DFT results

Formula & Space group & Method & Formation energy per atom [eV atom⁻¹] & experimental value \\
\hline
Ca2SbI & R-3m & r2SCAN+rVV10 & -1.48 & - \\
CoNi & R$\bar{3}$m & r2SCAN & 0.02 & - \\
cubic perovskite CaNiH$_3$ & - & r2SCAN & -0.52 & - \\
MgHg$_3$Te$_4$ & P$\bar{4}$3m & r2SCAN+rVV10 & -0.36 & - \\
L12 titanium trialuminide & - & r2SCAN & -0.41 & TiAl3 (I4/mmm): formation enthalpy -148 kJ/mol (at 298 K, by direct reaction calorimetry) \\
fcc scandium dihydride & - & r2SCAN & -0.75 & formation enthalpy -200 kJ/mol \\
La$_2$CCl & R$\bar{3}$m & r2SCAN & -1.26 & - \\
O3-NaScO$_2$ & R$\bar{3}$m & r2SCAN & -3.11 & - \\
trigonal rubidium hexafluorogermanate & - & r2SCAN & -3.00 & - \\
MoH$_2$ (molybdenum dihydride) & Fm$\bar{3}$m & r2SCAN & 0.07 & - \\
Hf$_2$TlC & P6$_3$/mmc & r2SCAN & -0.72 & - \\
YCuSe2 & P3m1 & r2SCAN & -1.42 & - \\
NaZnAs & P4/nmm & r2SCAN & -0.54 & - \\
KLuSe2 & R-3m & r2SCAN+rVV10 & -2.00 & - \\
SrPtAl$_3$ & I4mm & r2SCAN & -0.73 & - \\
Ni$_2$ZrAl & Fm$\bar{3}$m & PBEsol & -0.62 & - \\